First-principles data

BaSiN₂ (space group Cmce, No. 64) | AM05 | calculated VBM–CBM gap: 2.98 eV; vs expt.: band gap = 4.1 eV (powder, diffuse reflectance)
InGa₂Zn (space group Pmmm, No. 47) | r2SCAN+SOC | N(E) within ~0.2 eV of E_F: 0.349 states/eV per atom | mean carrier speed at the Fermi energy: 10.36 10⁵ m/s
Sr₂Mn₃As₂O₂ (space group I4̄m2, No. 119) | SOGGA | N(E) within ~0.2 eV of E_F: 0.505 states/eV per atom | spin polarization ratio near the Fermi energy: -26.03 % | max. atomic spin moment m_s: 3.812 Bohr magnetons; vs expt.: Sr2Mn3As2O2 (I4/mmm): ordered moment = 3.5 μB (for Mn, 4 K, neutron powder diffraction)
hexagonal close-packed Al, +1.6% strain along [0001], no Poisson relaxation | PBEsol (remark: without LO-TO splitting) | top zone-centre optical mode: 301 1/cm
Hf₂TiPt₉ (space group P3̄m1, No. 164) | LDA | N(E) within ~0.4 eV of E_F: 0.489 states/eV per atom
Sc4MoWN8 (space group F222) | HSE06 | ρ: 5.295 g/cm³ | average nearest-neighbor distance: 1.925 angstrom | unit-cell edge length a: 6.247 angstrom | unit cell dimension b: 9.966 angstrom | length of lattice vector c: 11.52 angstrom | mean interatomic distance between tungsten and its 4 nearest neighbouring atoms: 1.847 angstrom
MgPb₂SnTe₄ (space group C2/m, No. 12) | PBEsol | softest optical mode frequency at q = 0 (negative if unstable): 44.28 1/cm
RbLiSnCl₆ (space group P312, No. 149), (0001) in-plane biaxial strain of +1.6% | PET-OMat-S+D3(BJ) (machine-learned potential) (remark: without LO-TO splitting) | top zone-centre optical mode: 306 1/cm
beta-NiAl | LDA (VWN) | calculated VBM–CBM gap: 0.00 eV; vs expt.: band gap = 0 eV (CsCl structure, metallic, no gap)
Ba₂CaCl₆ (space group P6̄2m, No. 189) | LDA | calculated minimum direct energy gap: 3.859 eV
Rb4K4Se3S (space group Pm) | HSE06 | volume per atom: 35.7 Å3/atom
ZrSn2C3 (space group Imm2) | r2SCAN | direction-averaged hole mass m_h (harmonic mean): 0.582 m_e